We ran PBEsol+DMFT at 600 K with a fixed double counting, paramagnetic on SrLa5Ni2N6 (P4mm) (double counting: fixed, bands: pbesol, kelvin: 600) and found that its paramagnet's gap by DMFT is 0.0 eV, its mass enhancement by DMFT is 2.18, its electronic heat capacity coefficient γ by DMFT, per formula unit is 53.7 mJ/(mol K²), its paramagnet's largest lasting local moment along one axis by DMFT is 0.50 μB and its largest instantaneous local moment along one axis by DMFT is 1.10 μB. We ran a learned potential, on a structure that the potential relaxed and DFT didn't on FeAl (P213) and found that its volume by a learned potential, on a structure that it relaxed and DFT didn't is 12.84 Å³ per atom, its formation energy by a learned potential, on a structure that it relaxed and DFT didn't is -0.179 eV per atom and its energy above rivals by a learned potential, on a structure that it relaxed and DFT didn't is 76 meV per atom. Experimentally, FeAl (Pm-3m) has a volume of 12.32 Å³/atom (diffraction). Experimentally, FeAl (Pm-3m) has a formation enthalpy of -50 kJ/mol (thermochemical measurement). We ran r²SCAN on ThCo2Tl (Pmma) and found that its largest atomic moment is 1.77 μB, its magnetisation is 0.00 T, its size of the spin polarisation at Fermi level is 0.00 % and its lead of parallel spins over the best other order is -16 meV per magnetic atom. We ran r²SCAN+rVV10 on Co2Au2Se5 (C2/m, monoclinic) and found that its density is 8.93 g/cm³, its energy above competing phases is 32 meV/atom, its cohesive energy is 3.69 eV/atom and its states at Fermi level is 0.21 per eV per atom. We ran r²SCAN+U+rVV10 on LaFe3O6 (Pna21, orthorhombic) and found that its formation energy is -2.2 eV/atom. When CuMoS2 (Pc, monoclinic) is calculated with r²SCAN+rVV10, the formation energy is -0.6 eV/atom. When the (210) surface of Sr3Ti4Si16N28 (P-43m) is calculated with r²SCAN, the surface energy is 1.8 J/m2. We ran r²SCAN+rVV10 on a (01-13)-oriented surface of CdTe (P-3m1, trigonal) and found that its surface energy is 0.2 J/m2. We ran r²SCAN+U on AlRuVO5 (P2/c, monoclinic) (remark: the magnetic order is undecided) and found that its largest atomic moment is 0.99 μB, its magnetisation is 0.00 T and its size of the spin polarisation at Fermi level is 0.00 %. When CrFeGe (P4/mmm) is calculated with r²SCAN, the calculated band gap is 0.0 eV. We ran r²SCAN+U on MnFe2IrO6 (P-1, triclinic) and found that its magnetic moment is 0.0 μB/atom. When ZrTi2Nb (P21/m, monoclinic) is calculated with r²SCAN, the magnetic moment is 0.0 μB/atom.